C9H3N3 (C2/c): theory against experiment

Volume. Experiment gives 13.50 Å³/atom (153 K, diffraction). Calculations give 12.74 Å³/atom with r2SCAN+rVV10.